Q: What does DFT (r2SCAN) give for CaICl (calcium chloride iodide) (space group P4/nmm)?
A: The E_form is -2.22 eV/atom.

Q: What does DFT (r2SCAN) give for NdNiSb2 (space group P4/nmm)?
A: The E_form is -0.81 eV/atom.

As measured, CuS (hexagonal, P63/mmc) has a formation enthalpy of -53 kJ/mol.
Task: estimate the DFT (r2SCAN) result for CuS (copper(II) sulphide) (space group P-3m1).
Answer: E_form -0.18 eV/atom

Task: estimate the DFT (r2SCAN) result for BMg8Pt4 (space group Fd-3m).
Answer: E_form -0.70 eV/atom

Q: What does r²SCAN+D4 give for LuOI (lutetium oxide iodide) (space group P4/nmm)?
A: The E_form is -2.95 eV/atom.

Q: What does DFT (r2SCAN) give for NiPdBi2 (space group P-3m1)?
A: The E_form is -0.13 eV/atom.

Task: estimate the DFT (r2SCAN) result for BiZrF7 (space group P21).
Answer: E_form -3.38 eV/atom

Task: estimate the DFT (r2SCAN) result for O12Sr3Ta2Ti2 (space group R32).
Answer: E_form -3.35 eV/atom

In experiments on Pt3Sn (Pm-3m), the formation enthalpy is -200 kJ/mol (give or take 0.022, at 298 K, by direct calorimetry).
Q: What does DFT (r2SCAN) give for Pt3Sn (space group I4/mmm)?
A: The E_form is -0.30 eV/atom.

Task: estimate the vdW-DF-cx result for Cl6Li2Pd (space group R-3).
Answer: E_form -1.21 eV/atom

Task: estimate the DFT (r2SCAN) result for AuHf2Pt5 (space group P-62m).
Answer: E_form -1.01 eV/atom

Task: estimate the DFT (r2SCAN) result for Al4HPt4 (space group R3) (NM calculation).
Answer: E_form -0.85 eV/atom

Q: What does DFT-PBE give for CsIr2Si2 (space group I4/mmm)?
A: The E_form is -0.42 eV/atom.

Task: estimate the DFT (r2SCAN) result for F12Pb2Sr3Tl2 (space group C2/m).
Answer: E_form -3.19 eV/atom

Q: What does DFT (r2SCAN) give for HfCoSn (space group P-62m)?
A: The E_form is -0.38 eV/atom.

Q: What does DFT (r2SCAN) give for Ni2ScY2 (space group R-3)?
A: The E_form is -0.32 eV/atom.

Q: What does DFT (r2SCAN) give for Ir5Ga (space group P63/mcm)?
A: The E_form is -0.04 eV/atom.

Task: estimate the vdW-DF3-opt2 result for As4BaO6Te (space group P6/mmm).
Answer: E_form -1.51 eV/atom

In the lab, LuPt (Pnma) shows a formation enthalpy of -236.8 kJ/mol (298 K, high temperature calorimetry).
Task: estimate the DFT (r2SCAN) result for LuPt (space group Cmcm).
Answer: E_form -1.37 eV/atom

Q: What does DFT (r2SCAN) give for CaPdCd (space group Pnma)?
A: The E_form is -0.63 eV/atom.

Task: estimate the vdW-DF3-opt2 result for BiClI2O6 (space group C2).
Answer: E_form -0.70 eV/atom

Experimentally, Ba5Si3 (P4/ncc) has a formation enthalpy of -0.439 eV per atom (give or take 0.054, by Knudsen effusion).
Task: estimate the DFT-PBE result for Ba5Si3 (space group I4/mcm).
Answer: E_form -0.35 eV/atom

Task: estimate the DFT (r2SCAN) result for AlCLuOs2 (space group Cmcm).
Answer: E_form -0.36 eV/atom

Task: estimate the r²SCAN+rVV10 result for F6GaY (space group R-3).
Answer: E_form -3.68 eV/atom

Q: What does DFT (r2SCAN) give for CaCsF7Hf (space group Imma)?
A: The E_form is -3.91 eV/atom.

Q: What does r²SCAN+D3 give for BrF4LaRb2 (space group P4/mmm)?
A: The E_form is -3.52 eV/atom.

Q: What does r²SCAN+rVV10 give for BaLa3Te4 (space group Pm-3m)?
A: The E_form is -1.85 eV/atom.

Task: estimate the DFT (r2SCAN) result for CaYAlO4 (space group I4mm).
Answer: E_form -3.50 eV/atom

Task: estimate the DFT (r2SCAN) result for C2MgN2 (space group P-43m).
Answer: E_form -0.14 eV/atom

Q: What does r²SCAN+rVV10 give for RbTe3YZn (space group Pnma)?
A: The E_form is -1.26 eV/atom.

Q: What does DFT (r2SCAN) give for NaInTe2O8 (space group P2/c)?
A: The E_form is -1.32 eV/atom.

Experimentally, TlCl3 (YCl3 type, C2/m) has a formation enthalpy of -315 kJ/mol, or -0.816 eV/atom.
Q: What does r²SCAN+rVV10 give for TlCl3 (thallic chloride) (space group R-3c)?
A: The E_form is -0.90 eV/atom.